DFT results

Calculations on Al2CaGa2O7 (P-1, #2) with r²SCAN yield a volume of 13.0 Å3/atom.

With BEEF-vdW, we obtain for PbSe2Sn (P4/mmm, #123) (remark: without LO-TO splitting) a highest optical phonon frequency at Γ of 85 cm^-1.

With HISS, we obtain for ordered PbS0.25Se0.5Te0.25 (C2/m, #12) a theoretical energy band gap of 1.00 eV.

With BLYP, we obtain for V (Im-3m, #229) (uniaxially strained by +1.5% along [111], zero transverse strain) a density of electronic states g(E) within roughly 0.2 eV on either side of the Fermi level of 1.961 states/eV per atom, an average vF of 3.657 10⁵ m/s, an isotropically averaged Drude plasma energy of 7.826 eV, an in-plane Drude plasma frequency of 7.813 eV, a c-axis Drude plasma frequency of 7.850 eV and a ⟨ρλ⟩ (orientational average) of 3.552 10⁻¹⁶ Ω m². Experimentally, unstrained V (Im-3m) has a plasma energy of 4.92 eV (from infrared Drude fit, optical), a plasma energy of 4.9 eV (295 K, Drude fit) and a plasma energy of 5.2 eV.

With GGA-PBEsol, we obtain for Ge5SSe3Te (R3m) (+1% biaxial strain in the (0001) plane) a lowest optical-branch frequency at the BZ center (negative for an imaginary mode) of 29.53 cm^-1.

With r²SCAN, we obtain for AgF3Rb2 (Immm, #71) (remark: doubtful) a hole eff. mass (directional harmonic avg.) of 5.155 m_0.

Calculations on AgW5 (Cmmm, #65) with r²SCAN yield a lattice parameter along the a axis of 4.553 Å, a b lattice parameter of 9.329 Å, a c-axis length of 4.571 Å, a ρ of 17.57 g cm⁻³ and a nearest-neighbor distance averaged over all atoms of 2.721 Å.

Calculations on ordered Mg0.25Hg0.25Zn0.5Te (P-4m2, #115) with r²SCAN yield a volume of 31.5 Å3/atom.